Compound, Symmetry, Case, Theory, Remark, Result, lab value
ordered SnS₁.₂₅Se₀.₇₅, Pm, -, PBE+D3(BJ), -, heat of formation -0.46 eV per atom, -
TiSnSi2O8, Immm, -, DFT (PBEsol), doubtful, conduction-band effective mass 1.93 mₑ, -
Cs₂FI, R-3m, at 4.5 GPa, PBE0@PBE, -, theoretical E_gap 5.37 eV, -
ZrBaO₃, I4/mcm, on the lattice of SrZrO3, DFT (PBEsol), -, hole conductivity effective mass (directional harmonic mean) 2.264 mₑ, -
HfZrMo2Si2, Pmc21, -0.8% biaxial strain in the (001) plane, r2SCAN meta-GGA, -, mean density of states in a window of roughly ±0.4 eV centred on EF 0.417 states/eV per atom; E(ε) − E(0) 2.386 meV per atom; mean in-plane stress (negative in compression) -2.779 GPa, -
MnCo3, P4/mmm, "+2% biaxial strain in the (001) plane, other dimensions held", MEAM (force field), -, E(ε) − E(0) 10.19 meV per atom; mean in-plane stress (negative in compression) 6.964 GPa, -
B2 AuZn, Pm-3m, +1% biaxial strain in the (001) plane, AM05, -, mean density of states in a window of roughly ±0.2 eV centred on EF 0.231 states/eV per atom; mean Fermi velocity ⟨vF⟩ 14.88 10⁵ m/s; E(ε) − E(0) -0.059 meV per atom; mean in-plane stress (negative in compression) 0.252 GPa, -
CuHFCl, R3m, -1% biaxial strain in the (0001) plane, PBE+D3(BJ), -, unit-cell edge length a 3.815 Å; crystal density 2.881 g/cm3; mean nearest-neighbor separation 1.546 Å; smallest first-neighbour distance of hydrogen 0.956 Å; longest H–X distance (X = first-shell neighbor) 0.956 Å; strain perpendicular to the (0001) plane 0.390 %, -
NbLaO₄, P2/c, -, MACE-MPA-0 (machine-learned potential), -, heat of formation -3.27 eV per atom, -
MoCrN₂, R-3m, -, WC, not the ground state, mean density of states in a window of roughly ±0.2 eV centred on EF 0.628 states/eV per atom; mean Fermi velocity ⟨vF⟩ 3.683 10⁵ m/s; spin polarization near the Fermi level 37.52 %; maximum local spin moment 2.409 Bohr magnetons, -
CoAs₂, Pnnm, +2% uniaxial strain along [100], PET-OMAD-S (machine-learned potential), -, average volume per atom 15.2 Å³ per atom, unstrained CoAs2 (P21/c): volume 15.42 Å³/atom (diffraction)
Al₂Sn, Immm, +0.8% biaxial strain in the (010) plane, PET-OMAD-S (machine-learned potential), -, average volume per atom 20.1 Å³ per atom, -
TlMn₂O₄, Pnma, -, PBE+U, -, magnetic moment per atom 1.00 Bohr magnetons per atom, -
AlNi₂O₄, Fd-3m, -, DFT-LDA, -, mean density of states in a window of roughly ±0.4 eV centred on EF 0.571 states/eV per atom; spin polarization near the Fermi level 62.49 %; maximum local spin moment 1.134 Bohr magnetons, -
Ni₃IrGe₄, P2₁/m, -, WC, -, mean density of states in a window of roughly ±0.4 eV centred on EF 0.366 states/eV per atom, -
WZrS₄, P-6m2, -, GFN1-xTB (tight binding), doubtful: it relaxed to a cell whose proportions differ from the given one's by over 8%; without LO-TO splitting, highest optical phonon frequency at Γ 389 cm^-1, -